Lattice constant c: theory against experiment

hexagonal Ni3Sn. Calculations give 4.194 Å with PBEsol, 4.258 Å with PBE and 4.21 Å with r2SCAN. In the lab it is 4.243 Å (Mg3Cd type (D0_19), low-temperature form, Ni-rich limit of homogeneity range), 4.251 Å (LT, Mg3Cd type, XRD) and 4.23 Å (D0_19, below 900 C form).

LaMnGe (P4/nmm). Calculations give 7.422 Å with PBEsol and 7.251 Å with r2SCAN. In the lab it is 7.425 Å.

4H-GaSe. Calculations give 32.08 Å with rev-vdW-DF2, 32.71 Å with HSE06+D3, 32.08 Å with r2SCAN+D3(BJ) and 31.82 Å with PBE+D3(BJ). Measurements give 31.99 Å (δ, single crystal, X-ray diffraction).

hexagonal La2O2S (P-3m1). Calculations give 6.967 Å with PBE, 6.945 Å with PBE0, 6.926 Å with HSE06, 6.872 Å with PBEsol and 6.823 Å with LDA. In the lab it is 6.943 Å (A-type rare earth oxide) and 6.89 Å (hexagonal).

BaCdAsF (P4/nmm). Calculations give 9.246 Å with LDA, 9.665 Å with PBE, 9.451 Å with PBEsol and 9.574 Å with r2SCAN. Measurements give 9.547 Å (powder).

La4InSbS9 (P41212). Calculations give 27.85 Å with LDA, 28.41 Å with r2SCAN, 28.05 Å with PBEsol, 28.3 Å with PBE0 and 28.29 Å with HSE06. Experiment gives 28.312 Å (293 K, diffraction).

33R-SiC. Calculations give 83.07 Å with r2SCAN, 82.77 Å with LDA, 83.09 Å with PBEsol and 83.53 Å with PBE. Measurements give 83.1 Å (33R).

KYS2 (R-3m). Calculations give 22.08 Å with PBE, 21.95 Å with r2SCAN and 21.76 Å with PBEsol. Experiment gives 21.856 Å (NaFeO2 type).

Gd2RhSi3 (P63/mmc). Calculations give 8.068 Å with PBE+U. Measurements give 7.976 Å.

Pd4S (P-421c). Calculations give 5.544 Å with PBEsol, 5.616 Å with r2SCAN, 5.655 Å with PBE and 5.495 Å with LDA. In the lab it is 5.59 Å (tetragonal, Pd4Se type).

ErNi2Ge2 (I4/mmm). Calculations give 9.799 Å with PBEsol. Measurements give 9.764 Å (powder XRD).

PtHg2 (P4/mmm). Calculations give 2.972 Å with PBE, 2.956 Å with HSE06, 2.907 Å with LDA, 2.96 Å with PBE0 and 2.954 Å with r2SCAN. Experiment gives 2.91 Å.

Rb2PdCl4 (P4/mmm). Calculations give 4.311 Å with PBEsol and 4.445 Å with PBE. Experiment gives 4.34 Å (quoted from Marchée and van Rosmalen) and 4.356 Å (single crystal, single-crystal X-ray diffraction).

U3Si (I4/mcm). Calculations give 8.522 Å with PBE, 8.481 Å with HSE06, 8.556 Å with revPBE, 8.592 Å with PBE0 and 8.539 Å with r2SCAN. Measurements give 8.696 Å (δ, tetragonal).

hexagonal BaVSe3 (P63/mmc). Calculations give 5.987 Å with PBE. Experiment gives 5.862 Å (295 K).

MnTa2O6 (P42/mnm). Calculations give 9.238 Å with PBEsol and 9.383 Å with PBE+U. In the lab it is 9.31 Å (trirutile).